Calculations on the lanthanum boride LaB6 (Pm-3m, no. 221) with PBEsol yield a unit cell dimension a of 4.131 angstrom, a crystallographic density Dx of 4.798 g cm⁻³ and a mean nearest-neighbor separation of 1.848 angstrom. Measurements on it find a = 4.157 Å (single crystal, possible B vacancies, X-ray diffraction) and a density of 4.76 g/cm³.

Calculations on the yttrium indium nitride Y3In5N8 (Cmm2, no. 35) with GLLB-SC (remark: doubtful) yield a reciprocal of the direction-averaged inverse hole effective mass of 0.621 m_0.

Calculations on H3Cu2O3Br (R-3m, no. 166) with SevenNet-l3i5 (machine-learned potential) yield a frequency of the lowest Γ-point optical mode (negative values denote imaginary frequencies) of 29.50 cm-1.

With MACE-MPA-0 (machine-learned potential), we obtain for intermetallic Ni3Cu3Sn2 (Amm2, no. 38) (biaxially strained by -0.75% in the (001) plane) a total energy per atom referenced to zero strain of 0.935 meV atom⁻¹ and a mean biaxial stress (tension positive) of -1.475 GPa.

Calculations on Ti3Nb2VN6 (Amm2) with PET-OMat-S (machine-learned potential) yield a ΔEf of -1.4 eV per atom.

Calculations on SrAl2B2Se7 (R32, no. 155) with r2SCAN yield a volume of 31 Å^3/atom.

With MACE-MPA-0+D3(BJ) (machine-learned potential), we obtain for CuPt-ordered GaP0.5As0.5 (R3m, no. 160) a compression modulus of 81 GPa.

With optB88-vdW, we obtain for TaGe2 (P6222) (+3% uniaxial strain along [0001]) a volume of 17 Å^3/atom. Measurements on unstrained TaGe2 (P6222) find a volume of 15.79 Å³/atom (diffraction).

Calculations on ordered Sn0.1Si0.9 (Imm2, no. 44) with PBEsol yield a crystallographic density Dx of 2.904 g cm⁻³, a mean nearest-neighbor separation of 2.370 angstrom, a unit cell dimension a of 3.913 angstrom, a unit cell dimension b of 19.59 angstrom, a c-axis lattice parameter of 5.542 angstrom and an average Sn-site bond length (4 nearest neighbors) of 2.553 angstrom.

Calculations on InAsF4 (Cmmm, no. 65) with PET-MAD-S 1.6 (machine-learned potential) yield a ΔEf of -1.9 eV per atom.

Calculations on ordered Ge1.5Sn1.5N4 (R-3m, no. 166) with PBE (remark: doubtful: it includes the strain energy of another functional's geometry) yield a ΔEf of 0.3 eV per atom.

Calculations on intermetallic AuGa3 (Amm2, no. 38) (+3% [010]/[100] shear strain) with PBEsol yield a DOS within ~0.2 eV of EF of 0.360 states/eV per atom, an avg. Fermi velocity vF of 10.37 10⁵ m/s, a total energy per atom referenced to zero strain of 1.085 meV atom⁻¹ and a shear stress of 0.660 GPa.

Calculations on intermetallic TlHg3 (Pm-3m, no. 221) with PET-OMat-S (machine-learned potential) yield a volume of 29 Å^3/atom. As measured, it has a volume of 24.72 Å³/atom (diffraction).

Calculations on the magnesium zinc oxide Mg2ZnO3 (P-3m1, no. 164) (biaxially strained by -1% in the (0001) plane) with LDA (remark: without LO-TO splitting) yield a highest Γ-point phonon frequency of 646 cm-1.

Calculations on AgCu2Al3 (Fmm2) with PET-OMat-S (machine-learned potential) yield a ΔEf of -0.1 eV per atom.

With PET-OMat-S (machine-learned potential), we obtain for B2 TaW a volume of 17 Å^3/atom.

With PBEsol, we obtain for an ultrathin sheet of ordered Hf0.5Zr0.5Se2 (ΔL/L0 = +2.4% along the in-plane direction orthogonal to a shortest lattice vector, other dimensions clamped) a calculated E_gap of 0.4 eV.

Calculations on nitratine (NaNO3) (R-3c, no. 167) (uniaxial strain ∥ [11-20]: -1%) with PBEsol yield a volume of 12 Å^3/atom. Experiment gives unstrained NaNO3 (R-3c) a volume of 12.69 Å³/atom (diffraction).

Calculations on intermetallic Ni3Au3Sn2 (Pm, no. 6) (+1% biaxial strain parallel to (001), zero out-of-plane strain) with PBE yield a total energy per atom referenced to zero strain of 2.867 meV atom⁻¹ and a mean biaxial stress (tension positive) of 2.619 GPa.

Calculations on ordered Ge0.3125Si0.6875 (Pm, no. 6) (+1% biaxial strain parallel to (001), zero out-of-plane strain) with PBE+rVV10L yield an effective mass of electrons of 0.27 m_0.

With HSE06, we obtain for berndtite (SnS2) (P-3m1, no. 164) (biaxially strained by -3.6% in the (0001) plane) a calculated E_gap of 2.1 eV. When SnS2 (P-3m1) is measured, the band gap is 2.28 eV (single crystal, p-type, halogen-free vapor transport, 5% excess sulfur).

With PBEsol, we obtain for stishovite (SiO2) (P42/mnm, no. 136) (uniaxial strain ∥ [100]: -3%) an εs of 10. Experimentally, unstrained SiO2 (amorphous, quartz glass) has a static permittivity of 3.8.

With PBE0@PBE, we obtain for ZrSi2N4 (Pm, no. 6) (uniaxial strain ∥ [010]: -3.6%) a calculated E_gap of 3.8 eV.

Calculations on the zirconium aluminum carbide Zr3Al3C5 (P63/mmc, no. 194) with r2SCAN yield a DOS within ~0.4 eV of EF of 0.086 states/eV per atom.